Computed values

r2SCAN+rVV10 run on ZrMoS4 in P-6m2, -2.4% (0001) biaxial strain finished: V/N = 19 Å3/atom
PET-MAD-S 1.6+D3(BJ) (machine-learned potential) run on BeZn3S4 in P3m1 finished: stiffness matrix element C44 = 32.90 GPa
rev-vdW-DF2 run on Pt in Fm-3m, -0.5% biaxial strain in the (001) plane finished: V/N = 15 Å3/atom [lab value: unstrained Pt (Fm-3m): volume 15.08 Å³/atom (diffraction)]
DFT (PBEsol) run on rock-salt LiCl in Fm-3m, +2.4% biaxial strain in the (110) plane finished: lowest zone-center optical phonon frequency (negative if imaginary) = 155.0 1/cm, mean electronic dielectric constant ε∞ = 3.034, long-wavelength refractive index n∞ averaged over polarisation directions = 1.742 [lab value: unstrained LiCl (Fm-3m): electronic permittivity 2.75 (optical); unstrained LiCl (NaCl type, Fm-3m): refractive index 1.662 (at 589 nm, 291 K)]
DFT (PBE) run on MnGa2S4, sheet, +1.5% biaxial strain in its plane (remark: doubtful) finished: electron work function = 5.7 eV
DFT (PBEsol) run on CuYOS in R3m finished: CBM effective mass = 0.31 m_0
PBE+SOC run on PtAgCuAl in Pmmm, -1% (001) biaxial strain finished: average DOS within approximately ±0.2 eV of the Fermi level = 0.366 states/eV per atom, average band velocity magnitude at EF = 6.988 10⁵ m/s
DFT (PBEsol) run on DyAuSn in P6_3mc finished: V/N = 23 Å3/atom
DFT (PBE) run on hcp Rh, +0.5% uniaxial strain parallel to [0001] finished: V/N = 14 Å3/atom [lab value: unstrained Rh (Fm-3m): volume 13.75 Å³/atom (diffraction)]
Stillinger-Weber (force field) run on ordered Hg0.5Zn0.5Te in P6_3mc finished: lowest zone-center optical phonon frequency (negative if imaginary) = 26.37 1/cm
MACE-MPA-0 (machine-learned potential) run on PbSrTa2O6 in P4/mmm finished: ΔHf = -2.6 eV per atom
MACE-MPA-0 (machine-learned potential) run on Zr3O in P6_322, (10-10) plane strained biaxially by +1.5%, remaining dimensions unchanged finished: E(ε) − E(0) = 8.054 meV per atom, average in-plane stress (tensile positive) = 4.527 GPa